Computed values

LaCaSr$_2$Te$_4$ in P2/m was studied in PBEsol, where its incompressibility equals 43 GPa.
The (10$\bar{1}$0) surface plane of ZrTl$_2$F$_6$ in P$\bar{3}$m1 (5.3 Å film) was studied in AM05, where its E$_{vac}$ − E$_{CBM}$ equals 1.8 eV.
A tantalum-for-titanium substitution in Ru$_3$Nb$_2$Ti in P4/mmm (1 in 4) was studied in PBEsol, where its average DOS within approximately ±0.4 eV of the Fermi level equals 0.912 states/eV per atom.
Within HSE06, Pb$_3$S$_2$Te in C2/m is found to have a volume per atom of 29 Å^3/atom.
Within r2SCAN, HfZr3Sn2N2 in P3m1 (remark: doubtful) is found to have an average DOS within approximately ±0.4 eV of the Fermi level of 0.457 states/eV per atom.
Within HISS+SOC, the (100) surface of SrAuP in I41md (4.3 Å film) (remark: doubtful: this k-mesh is coarse for a metal) is found to have an E$_{vac}$ − E$_{CBM}$ of 1.5 eV.
The (1 0 1) surface plane of Mo$_3$VTa$_2$ in P4/mmm (6.0 Å film) was studied in r2SCAN, where its WF equals 3.8 eV.
Pt substituting for Ir (site 1 of 4) in Sc2HfIr9 in P4/mmm (1 in 18) was studied in PBEsol, where its substitutional energy equals -0.4 eV.
Within OFR2, a neutral missing gallium atom (site 3 of 3) in Ga$_4$Pd$_3$PtSr$_2$ in P$\bar{4}$m2 (30-atom cell, from the pure elements) (remark: doubtful: it includes the strain energy of another functional's geometry) is found to have a formation enthalpy of 1.8 eV.
Within r2SCAN, a mercury-for-indium substitution in hexagonal GaInO$_3$ (1 in 8) is found to have a substitutional energy of 5.2 eV.
A molybdenum-for-niobium substitution (next to 6 Nb and 2 Ti) in Nb$_8$Ti in I4/mmm (1 in 24) was studied in GAM, where its average DOS within approximately ±0.4 eV of the Fermi level equals 1.490 states/eV per atom.
Within MACE-MPA-0+D3(BJ) (machine-learned potential), the (100) surface of Cd2Zn3S4Se in Imm2 (7.9 Å film) is found to have a surface energy σ of 0.6 J m-2.
Within r2SCAN, In substituting for Zn (next to 8 Hf, 1 Pt and 5 Zn) in Hf5PtZn4 in P4/mmm (1 in 16) is found to have a unit-cell parameter a of 3.351 Å, a c lattice constant of 16.01 Å, a mean dopant-site bond length (CN = 14) of 3.100 Å and a lattice volume change on a per-atom basis of 1.117 %.
A (10$\bar{1}$0)-cut slab of MnSc$_6$As$_2$ (about 12 Å thick (on the ordered crystal's own axes), with Ti for the outermost Sc) was studied in PBEsol, where its net magnetization equals 0.1 μB per atom.
Within optPBE-vdW, a gold-for-ruthenium substitution in marcasite-type RuN$_2$ (1 in 8) is found to have a substitutional energy of 2.4 eV.
The (100) surface of BaAuSn in Imm2 (7.4 Å film) was studied in r2SCAN+SOC (remark: doubtful: it includes the strain energy of another functional's geometry), where its surface energy σ equals 0.7 J m-2.
Within SG4, α-Pd$_3$Nb is found to have an average DOS within approximately ±0.4 eV of the Fermi level of 0.496 states/eV per atom.
Within PBEsol, the (11-20) surface of CdSnS2 in P63mc (9.9 Å film) is found to have an E$_{vac}$ − E$_{CBM}$ of 3.9 eV.
As measured, undoped CdTe (F-43m) has a band gap of 1.5 eV (single crystal, 300 K, photoacoustic absorption edge). A nickel-for-cadmium substitution in cinnabar-type CdTe (1 in 12) was studied in r2SCANh (remark: doubtful), where its calculated largest spacing between adjacent energy levels near the Fermi level equals 0.874 eV and its calculated energy gap between occupied and unoccupied states equals 0.874 eV.
The (11$\bar{2}$0) surface plane of Au$_2$MgSrGe$_2$ in P$\bar{3}$m1 (11.1 Å film) was studied in PET-MAD-S 1.6 (machine-learned potential), where its surface energy σ equals 0.8 J m-2.
A neutral Se-on-Pd antisite in Ba4PdSeI2 in P2/m (32-atom cell, from the pure elements) was studied in r2SCAN+SOC (remark: doubtful: it includes the strain energy of another functional's geometry), where its formation enthalpy equals -3.5 eV.
The (1 0 0) surface plane of Al$_3$YO$_6$ in C2/c (9.6 Å film) was studied in TM, where its VBM depth below vacuum equals 5.0 eV.
Within HSE06, a titanium-for-yttrium substitution in Zn$_2$Ni$_4$Y$_2$La in C2/m (1 in 8) is found to have a substitutional energy of 1.2 eV.
Within r2SCAN, the (11-20) surface of Hf2CoCuGe2 in P3m1 (8.1 Å film) is found to have a surface energy σ of 2.1 J m-2.
The (1 1 0) surface plane of Pd$_2$Pt$_2$Co in I4/mmm (5.7 Å film) was studied in PBEsol+DMFT, where its calculated VBM–CBM gap equals 0.0 eV.
As measured, FeGe (P213) has a volume of 12.89 Å³/atom (diffraction). Within PBEsol, hexagonal FeGe in P6/mmm is found to have a volume per atom of 14 Å^3/atom.
Within rev-vdW-DF2, an arsenic-for-tellurium substitution (site 2 of 2) in ordered GeSe$_{0.25}$Te$_{0.75}$ in Cm (1 in 9) is found to have a calculated energy gap between occupied and unoccupied states of 0.000 eV.
Within HSE06, a strontium-for-scandium substitution in Sc$_4$C$_3$ in I$\bar{4}$3d (1 in 16) (remark: doubtful: it includes the strain energy of another functional's geometry) is found to have a substitutional energy of 4.3 eV.
Within r2SCAN+SOC, a zirconium-for-hafnium substitution in CuPd$_2$Hf in Pmmn (1 in 8) is found to have an average DOS within approximately ±0.4 eV of the Fermi level of 0.393 states/eV per atom.
ScMg$_{11}$B$_4$N$_{12}$ in Cm (close pair) was studied in PBEsol (remark: doubtful), where its pair binding energy (negative = bound) equals 0.060 eV.
MnSnSe4 in P2/m was studied in rVV10, where its calculated VBM–CBM gap equals 0.0 eV.
Zr2TaSe5Te in Cm was studied in rVV10, where its calculated VBM–CBM gap equals 0.0 eV.